First-principles data

According to DFT (PBEsol), Ag₂SrBaP₂ in #164 (-2.4% equibiaxial strain in (0001)) has an E_strained − E_unstrained of 13.23 meV atom⁻¹ and a half-trace of the in-plane stress tensor (compression negative) of -3.525 GPa.
According to r2SCAN meta-GGA, Y6C2NO3 in C2/m (at 2 GPa) has a min. optical phonon freq. at Γ (imag. as negative) of 142.6 cm-1.
At the MACE-MPA-0 (machine-learned potential) level, Au2Cu2SnSb in I4mm (-2% biaxial strain in the (001) plane) shows a min. optical phonon freq. at Γ (imag. as negative) of 41.63 cm-1.
At the PET-OMat-S (machine-learned potential) level, AlAgTa in #107 (remark: without LO-TO splitting) shows a maximum zone-center phonon frequency (no LO-TO splitting) of 300 cm-1.
At the r2SCAN meta-GGA level, ZnMgTe₂ in #26 shows a volumetric mass density of 4.591 g/cc, an average distance from each atom to its closest neighbor of 2.688 Å, a unit-cell parameter a of 4.427 Å, a lattice constant b of 7.727 Å, a c lattice constant of 7.294 Å and a mean distance d_avg of the 4 nearest atoms from the Te site of 2.727 Å.
According to AM05, NiRh₅ in #123 has a V/N of 12.9 Å³/atom.
At the PET-OMAD-S (machine-learned potential) level, Al₂Sc₆CN in #225 (+2.4% uniaxial strain parallel to [111]) shows an E_strained − E_unstrained of 5.910 meV atom⁻¹ and a σ (uniaxial, tension positive) of 4.544 GPa.
According to PBEsol+DMFT, NiTaP in #187 (with the lattice vectors of HfNiP) has a largest screened d-shell local moment in the paramagnetic phase of 0.000 μB, a largest unscreened (instantaneous) d-shell local moment of 0.992 μB and a m*/m_band of 1.062.
According to HISS, NbNaK₂Se₄ in #121 has a calculated band-gap energy of 2.72 eV.
As measured, SnS2 (P-3m1) has a thermal conductivity of 3.45 W/(m K) (nanostructure, 16 nm, in the basal plane, 295 K, microfabricated thermoelectric measurement platform). According to r²SCAN+D3(BJ), 2H-SnS2 in P-3m1 has a min. optical phonon freq. at Γ (imag. as negative) of 209.0 cm-1, an orientation-averaged phonon thermal conductivity at 300 K of 11.66 W/(m K), a phonon thermal conductivity κph in the plane normal to c at 300 K of 16.34 W/(m K) and a mean κ_lat of the monoisotopic crystal at T = 300 K of 11.91 W/(m K).
At the PET-OMat-S (machine-learned potential) level, Cs2KNb3O9 in P3m1 shows a V/N of 15.2 Å³/atom.
According to SevenNet-l3i5+D3(BJ) (machine-learned potential), NbKRb₂O₄ in #121 has a min. optical phonon freq. at Γ (imag. as negative) of 54.68 cm-1.